Simulation summary

| Formula | Space group | System | Functional | Volume per atom [Å^3/atom] | measured |
|---|---|---|---|---|---|
| ordered In0.5Ga0.5Se0.5Te0.5 | P-6m2, No. 187 | - | PBE+D3(BJ) | 29.4 | - |
| C36 TiCo2 | P63/mmc | -2% uniaxial strain along [0001] | MEAM (force field) | 12.0 | unstrained TiCo2 (Fd-3m): volume 12.55 Å³/atom (diffraction) |
| BaAl2TiO6 | R32 | at 4 GPa | DFT (PBE) | 10.8 | - |
| SbGa2AlP4 | P-4m2, No. 115 | - | PBEsol+D3(BJ) | 22.0 | - |